Calculated properties

Te<sub>2</sub>GeO<sub>6</sub>(010) surface in P2<sub>1</sub>/c, #14, 6.9 Å slab by PBEsol -> electron affinity 4.03 eV
diiron arsenide(001) surface in P4/nmm, #129, 17.3 Å slab by revPBE (remark: doubtful: it includes the strain energy of another functional's geometry) -> E<sub>surf</sub> 0.63 J/m^2
SnBiSbTe<sub>4</sub> in R3m, #160, isolated sheet, layer count 2 by LAK (remark: doubtful) -> electron affinity 4.12 eV
CaCdAsBr(11-20) surface in P-6m2, #187, 4.8 Å slab by HSE06 -> electron affinity 2.58 eV
TaNbCN(11-20) surface in R3m, #160, 4.7 Å slab by PET-OMat-S (machine-learned potential) -> E<sub>surf</sub> 2.55 J/m^2
MoW2N3 in R32, neutral N vacancy, 24-atom cell, from the pure elements by revTPSS (remark: doubtful: it includes the strain energy of another functional's geometry) -> energy of formation 0.02 eV
2H-gold, cadmium at a substitutional site (Cd<sub>Au</sub>), 1-in-36 replacement by PBE (remark: doubtful) -> DOS near E<sub>F</sub> (about ±0.4 eV) 0.306 states/eV per atom
AlIn<sub>3</sub>Ga<sub>4</sub>As<sub>8</sub> in R3m, #160 by MACE-MPA-0 (machine-learned potential) -> E<sub>form</sub> -0.30 eV/atom
CdZnPF(11-20) surface in P-6m2, #187, 4.0 Å slab by LDA -> E<sub>surf</sub> 0.43 J/m^2
CoNi in R-3m by AM05 -> DOS near E<sub>F</sub> (about ±0.2 eV) 1.083 states/eV per atom, mean carrier speed at the Fermi energy 3.441 10⁵ m/s, spin polarization near the Fermi level -70.29 %, maximum spin magnetic moment on a single atom 1.575 μ_B; vs expt.: CoNi (alloy, Fm-3m): ordered moment = 1.8 μB (for Co, neutron diffuse scattering)
SnSi<sub>3</sub> in R3m, #160, gallium-for-tin substitution (Ga<sub>Sn</sub>), 1-in-7 replacement by r2SCAN -> energy of substitution -0.18 eV
InAlP<sub>2</sub> in P-4m2, #115, tin-for-aluminum substitution (Sn<sub>Al</sub>), 1-in-8 replacement by PBEsol -> energy of substitution 1.97 eV